Calculated properties

Na2FeCoF6 (C2/m), neutral F vacancy (next to 2 Co), 30-atom cell
functional: LDA
largest host-atom relaxation distance: 0.314 angstrom

orthorhombic HfSi4Zr (Pmma)
functional: vdW-DF-C09
DOS within ~0.4 eV of EF: 0.248 states/eV per atom

TiCrSb2 (P-3m1), (10-10) surface, 3.5 Å film
functional: GGA-PBEsol
remark: doubtful
average nearest-neighbor distance: 2.670 angstrom
film thickness measured between the outermost atomic centers: 2.108 angstrom
minimum nearest-neighbour distance: 2.648 angstrom

TiNbCo6 (P4/mmm)
functional: PET-OMat-S (machine-learned potential)
volume per atom: 11.8 A^3/atom

trigonal AsCaO6Sb (P312)
functional: GGA-PBEsol
vt (polycrystal): 3.463 km/s
elastic Debye temperature θD: 495.2 K

hexagonal AgAsBa (P63/mmc), (11-20) surface, 4.6 Å thick layer
functional: GGA-PBEsol
surface energy σ: 0.75 J m-2

Sc3Ga2N5 (C2/m)
functional: GGA-PBEsol
unit-cell parameter a: 9.690 angstrom
unit-cell edge length b: 4.438 angstrom
lattice parameter c: 6.796 angstrom

ZrN (P63/mmc), neutral N vacancy, 36-atom cell, Zr-rich
functional: optB88-vdW
remark: doubtful: it includes the strain energy of another functional's geometry
defect formation enthalpy ΔHf: -0.12 eV

PtCuGaAs (P3m1)
functional: MACE-MPA-0 (machine-learned potential)
c44: 33.37 GPa
ν_VRH: 0.394

anti-CdI2-type OTi2
functional: PBE+U
DOS within ~0.2 eV of EF: 0.366 states/eV per atom

monoclinic Si5Sn (P2/m), neutral O_i defect, cell size N_atoms = 24
functional: GGA-PBE
calculated highest occupied to lowest unoccupied eigenvalue gap: 0.000 eV

tetragonal AlGaP2 (P-4m2), In_Al defect, 1 in every 8 substituted
functional: RPBE
remark: doubtful: it includes the strain energy of another functional's geometry
substitution energy E_sub: 0.93 eV

orthorhombic HgS2Se2Zn3 (Amm2)
functional: PET-OMat-S (machine-learned potential)
formation energy: -0.58 eV/atom

C40 TaSi2 (P6422), (0001) surface, 4.4 Å film
functional: GGA-PBEsol
average nearest-neighbor distance: 2.558 angstrom
film thickness measured between the outermost atomic centers: 2.399 angstrom
minimum nearest-neighbour distance: 2.558 angstrom

tetragonal O8TiZr3 (I-42m), Nb_Zr defect (4-fold site), 1 in every 12 substituted
functional: GGA-PBE
remark: doubtful
largest local spin magnetic moment μ_spin: 0.355 μB

Fe2P-type GePt2
functional: PET-OMat-S (machine-learned potential)
formation energy: -0.35 eV/atom

Cu3In2AlO6 (C2/m), neutral O vacancy (next to 2 Al, 1 Cu and 1 In), 36-atom cell, from the pure elements
functional: GGA-PBEsol
defect formation enthalpy ΔHf: 4.07 eV

hexagonal NW (P63mc)
functional: GGA-PBEsol
volume per atom: 11.6 A^3/atom
experimental value: NW (P-6m2): volume = 10.23 Å³/atom (diffraction)

monoclinic GeO4Si (C2), (1 0 0) surface, 4.2 Å thick layer
functional: HSE06@PBE
calculated smallest valence-to-conduction band gap at the same k-point: 6.258 eV

rhombohedral AlO3Y (R-3c)
functional: GGA-PBE
harmonic mean of the directional hole effective masses: 0.955 mₑ

orthorhombic Fe4Ni (Fmmm), (0 1 0) surface, 8.0 Å thick layer
functional: GGA-PBE
total magnetic moment per atom: 2.27 μB/atom

trigonal AlN2Sc (P3m1), (11-20) surface, 10.0 Å thick layer
functional: revPBE
electron affinity: 1.89 eV

anatase O2Ti (I41/amd), (1 1 0) surface, 6.7 Å thick layer
functional: LAK
valence band maximum below the vacuum level: 6.87 eV
experimental value: O2Ti (anatase, I41/amd): ionisation energy = 7.3 eV (valence band maximum relative to vacuum)

tetragonal BaPtSi3 (I4mm), (1 0 0) surface, 8.8 Å thick layer
functional: AM05
electron work function: 3.37 eV

tetragonal GeMoSi (I4mm), (1 1 0) surface, 4.6 Å thick layer
functional: GGA-PBE
surface energy σ: 1.82 J m-2

Al5GaN6 (P31m), (10-10) surface, 14.1 Å film
functional: LDA
valence band maximum below the vacuum level: 6.10 eV

AuSnY, thin (10-10)-oriented layer, approximately 8 Å thick, with Ge on the outermost Sn sites
functional: HSE06
electron work function: 4.34 eV

Hf2NbSe8Ta, 2D sheet
functional: GGA-PBE
DOS within ~0.4 eV of EF: 0.420 states/eV per atom
alloy formation energy referenced to the corresponding HfTaSe4 and HfNbSe4 sheets: -1.430 meV atom⁻¹

trigonal C2GeSi3 (P3m1), (11-20) surface, 4.9 Å thick layer
functional: MACE-MPA-0 (machine-learned potential)
surface energy σ: 0.89 J m-2

cubic Fe (Fm-3m)
functional: vdW-DF-cx
remark: doubtful
DOS within ~0.2 eV of EF: 1.615 states/eV per atom
average electron speed at the Fermi level: 3.745 10⁵ m/s

monoclinic S7SeSn4 (Pm), neutral Sn_i defect, cell size N_atoms = 24
functional: r2SCAN+D3(BJ)
largest host-atom relaxation distance: 1.177 angstrom

W2Se3S (Cm), sheet, 1 layer
functional: PBE+D3(BJ)
formation energy: -0.55 eV/atom